Simulation summary

compound; space group; case; theory; volume per atom [A^3/atom]; observed
cubic Si4Ge3C; P-43m, cubic; +1% uniaxial strain parallel to [111]; GGA-PBE; 18.6; -
orthorhombic GePb3C3Sn; Pmm2, orthorhombic; -2.25% uniaxial strain parallel to [100]; GGA-PBEsol; 20.3; -
hexagonal MoSSe; P-6m2, hexagonal; -0.5% uniaxial strain parallel to [0001]; DFT-LDA; 18.1; -
antifluorite dipotassium hexachlororhenate; Fm-3m, cubic; -; GGA-PBEsol; 25.9; volume 26.64 Å³/atom (diffraction)